N12 predicts that HfSe2Te2Zr (P-3m1, no. 164) has a density of states within about 0.4 eV of the Fermi level of 0.258 states/eV per atom.

DFT-HSE06 predicts that PbTi4O9 (C2) (on the lattice of PbGe4O9) has a calculated smallest direct gap of 4.288 eV.

SevenNet-l3i5 (machine-learned potential) gives C3SiW8 (R-3m, no. 166) a lowest optical phonon at the zone centre (negative if imaginary) of 72.76 cm⁻¹.

DFT-r2SCAN gives FePtSi (P6_3/mmc, no. 194) (at the lattice parameters of FeNiSi) a net magnetic moment of 0.8 μB per atom.

PET-OMat-S (machine-learned potential) gives S4Ta2Te2W (P3m1, no. 156) (remark: doubtful: it includes the strain energy of another functional's geometry) a formation energy of -0.7 eV per atom.

DFT-r2SCAN predicts that Mg2Sb2Zn (P3m1, no. 156) has a shear modulus (Hill average) of 21.22 GPa, a Young's modulus (Hill average) of 55.69 GPa, an elastic constant C11 of 92.31 GPa, an elastic constant C12 of 37.80 GPa and an elastic constant C13 of 24.62 GPa.

DFT-PBEsol gives zinc sulfide (P3m1, no. 156) ((11-20) biaxial strain, ε = -1.6%) a hole mass (harmonic mean over directions) of 0.387 m_e, an energy relative to the unstrained cell of 4.733 meV/atom and a mean in-plane stress, positive in tension of -2.246 GPa. When unstrained ZnS (phase not stated) is measured, the hole mass is 0.59 m_e.

rVV10 gives carbon dioxide (Cmce, no. 64) a shear modulus (Hill average) of 4.77 GPa, a Young's modulus (Hill average) of 12.38 GPa, an energy relative to the Pbcn structure of -4.97 meV/atom and a Poisson's ratio (Hill average) of 0.297. When CO2 (Pa-3) is measured, the Poisson's ratio is 0.26 (80 K). When CO2 (solid, Pa-3) is measured, the Young's modulus is 13.12 GPa (80 K).

HISS predicts that Ag2As6SiSn3 (P1, no. 1) has a volume of 26 Å³ per atom.

MACE-MPA-0 (machine-learned potential) gives L10 CoPt (P4/mmm, no. 123) ((001) biaxial strain, ε = +3%) a volume of 14 Å³ per atom. Experimentally, unstrained CoPt (P4/mmm) has a volume of 13.34 Å³/atom (diffraction).

DFT-PBEsol gives Br2Cl4CsMnRb (I-4m2, no. 119) a volume of 29 Å³ per atom.

DFT-r2SCAN gives HgCoC4N4Se4 (I-4) (-0.8% biaxial strain in the (001) plane) (remark: doubtful: it relaxed to a cell whose proportions differ from the given one's by over 8%) a volume of 22 Å³ per atom. In experiments on unstrained HgCoC4N4Se4 (I-4), the volume is 21.00 Å³/atom (213 K, diffraction).

DFT-HSE06 predicts that FeNiPt2 (P-1, no. 2) has a volume of 14 Å³ per atom.

rVV10 gives Mn2NbTe6 (C2/m, no. 12) a net magnetic moment of 0.5 μB per atom.

DFT-PBEsol predicts that Li2PbS2Se2Sn (P-42m, no. 111) (P2 configuration, 67% heteroatomic pairs) has a mean electron effective mass of 0.45 electron masses.

PBEsol+SOC gives URh2Si2 (I4/mmm) a net magnetic moment of 0.0 μB per atom.

PET-OMAD-S (machine-learned potential) predicts that Al6N5P (R3, no. 146) has a shear modulus (Hill average) of 90.01 GPa, a Young's modulus (Hill average) of 228.2 GPa, an elastic constant C11 of 301.7 GPa, an elastic constant C12 of 117.5 GPa, an elastic constant C13 of 86.63 GPa and an elastic constant C33 of 292.1 GPa.

r2SCAN+D3(BJ) predicts that Te3As4 (R-3m) has a calculated band gap of 0.0 eV.

PBEsol+SOC gives PSeU (P4/nmm, no. 129) (uniaxial ε_[001] = +2.4%, ε⊥ = 0) a calculated band gap of 0.0 eV.

DFT-PBEsol gives Au2Li (Fd-3m, no. 227) (at the lattice parameters of LiPt2) a mean distance to the nearest neighbour of 2.746 Å and a mean distance from the Au site to its 6 nearest neighbours of 2.596 Å.

MACE-MPA-0 (machine-learned potential) gives CdNaRbTe2 (Cm, no. 8) a volume of 39 Å³ per atom.

PET-OMat-S (machine-learned potential) predicts that VMnCo4Ga2 (R-3m) (-1.5% biaxial strain in the (0001) plane) has an energy relative to the unstrained cell of 6.322 meV/atom and a mean in-plane stress, positive in tension of -5.788 GPa.

r2SCANh gives O7SrTi3 (P2_1/m, no. 11) (under uniaxial strain of -1% in the [100] direction) a calculated band gap of 3.7 eV.

r2SCAN+D3(BJ) gives tantalum diselenide (Fmm2, no. 42) (+2% (010) biaxial strain, out-of-plane dimension fixed) a mean distance to the nearest neighbour of 2.606 Å, a shortest distance from Se to its first shell of neighbours of 2.606 Å and a longest distance from Se to its first shell of neighbours of 2.611 Å.

PET-OMat-S (machine-learned potential) predicts that AlAu2Fe4Hf4In3Rh2 (Fmm2, no. 42) has a formation energy of -0.3 eV per atom.

DFT-r2SCAN predicts that Fe2Np (Fd-3m, no. 227) has a calculated band gap of 0.0 eV.

HISS predicts that Ni2Cu3 (Immm) (+2% biaxial strain in the (100) plane) has a volume of 12 Å³ per atom.

DFT (LDA) gives CoCuIrNi (P3m1, no. 156) a formation energy of 0.1 eV per atom.

PET-OMAD-S (machine-learned potential) gives LiRhSe2 (P-3m1) (at 8 GPa) a volume of 16 Å³ per atom.

r2SCAN0 predicts that BeS3TeZn3 (Ima2, no. 46) (remark: doubtful: it includes the strain energy of another functional's geometry) has an energy relative to the R3m order of 8.834 meV/atom.

MACE-MPA-0 (machine-learned potential) gives GeWZr (I4/mmm, no. 139) an elastic constant C44 of 85.78 GPa and a Poisson's ratio (Hill average) of 0.345.

DFT-r2SCAN gives MgCuCl3 (R-3) (remark: doubtful: it relaxed to a cell whose proportions differ from the given one's by over 8%) a mean electron effective mass of 0.45 electron masses.